Calculated properties

Q: What does r2SCAN give for Cr2SbO6 [P42/mnm]?
A: The calculated band gap Eg is 0.00 eV.

Q: What does HSE06 give for Dy2 Hf2 O7 [Fd-3m, #227] (remark: 4f levels left out)?
A: The calculated band gap Eg is 4.68 eV.

Task: estimate the r2SCAN result for Ag1 Al1 Hg2 Te4 [I-42m, #121].
Answer: calculated band gap Eg 0.51 eV

Q: What does HSE06 give for Tb2MgS4 [Fd-3m] (remark: 4f levels left out)?
A: The calculated band gap Eg is 2.65 eV.

Q: What does HSE06 give for Ba3ZnO4 [P4/mmm]?
A: The calculated band gap Eg is 3.30 eV.

Task: estimate the G0W0 with spin-orbit coupling result for Li2Ca2MgSn2Te6 [R3m].
Answer: calculated band gap Eg 1.07 eV

Q: What does DD-r2SCANH with spin-orbit coupling give for calcite-type InBO3 [R-3c, #167]?
A: The calculated band gap Eg is 6.29 eV.
When it is measured, the band gap is 5.4 eV (powder).

Task: estimate the HSE06 result for Al1 Cs1 Te2 [I-42d, #122].
Answer: calculated band gap Eg 2.99 eV

Task: estimate the r2SCANh result for B15 Cu16 In1 S16 Se16 [P1, #1].
Answer: calculated band gap Eg 2.34 eV

Q: What does HSE06 give for N5 Tc1 Zn4 [I-4, #82]?
A: The calculated band gap Eg is 1.97 eV.

Q: What does HSE06 give for cubic BAs [F-43m, #216]?
A: The calculated band gap Eg is 1.83 eV.
Experimentally, it has a band gap of 1.82 eV (zincblende).

Q: What does r2SCAN give for Ca1 P2 Zr1 [I41/amd, #141]?
A: The calculated band gap Eg is 0.00 eV.